Calculated properties

Mg2Hg3S4Se (R3m) | SevenNet-0 (machine-learned potential) | formation energy: -0.60 eV/atom
Ta2Nb3C5 (P-6m2) | GGA-PBE (remark: doubtful: it includes the strain energy of another functional's geometry) | formation energy: -0.22 eV/atom
cubic ZrHfBa2O6 (Fm-3m) | SevenNet-0 (machine-learned potential) | formation energy: -3.35 eV/atom
ScAlN2 (R-3m), R-3m order with 38% unlike pairs | rev-vdW-DF2 (remark: doubtful: it includes the strain energy of another functional's geometry) | formation energy: -1.75 eV/atom
trigonal GaB2N2P (P3m1) | GGA-PBEsol | formation energy: -0.37 eV/atom
monoclinic ordered Ge0.75Sn0.25 (P2_1/m) | r2SCAN meta-GGA | formation energy: 0.10 eV/atom
rock-salt TaC (Fm-3m) | r2SCAN meta-GGA | formation energy: -0.74 eV/atom [experiment: formation enthalpy -144.1 kJ/mol (compiled thermochemical value)]
ScInN2 (P4/mmm) | GGA-PBEsol | formation energy: -0.88 eV/atom
trigonal WTaS2Se2 (P3m1) | PBE+D3(BJ) | formation energy: -0.86 eV/atom
tetragonal Ti2PbSiO6 (P4/mmm) | GGA-PBEsol | formation energy: -2.12 eV/atom
tetragonal PdCoRu2Si8 (P4mm) | r2SCAN meta-GGA (remark: doubtful: it includes the strain energy of another functional's geometry) | formation energy: -0.28 eV/atom
orthorhombic VHfSiGe (Pmm2) | GGA-PBE (remark: doubtful: it includes the strain energy of another functional's geometry) | formation energy: -0.25 eV/atom
monoclinic Pb2Si3 (C2/m) | DFT-LDA (remark: doubtful: it includes the strain energy of another functional's geometry) | formation energy: 0.35 eV/atom
trigonal ordered Mg0.375Zn0.625O (P3m1), 38% unlike-species pairs, P3m1 ordering | SevenNet-l3i5 (machine-learned potential) | formation energy: -1.89 eV/atom
In2PSb (P-4m2) | PBE+rVV10L (remark: doubtful: it includes the strain energy of another functional's geometry) | formation energy: -0.08 eV/atom
rhombohedral V2N (divanadium nitride) (R-3m) | PET-OMAD-S (machine-learned potential) | formation energy: -1.02 eV/atom [experiment: V2N (P-31m): formation enthalpy -264.5 kJ/mol (298 K)]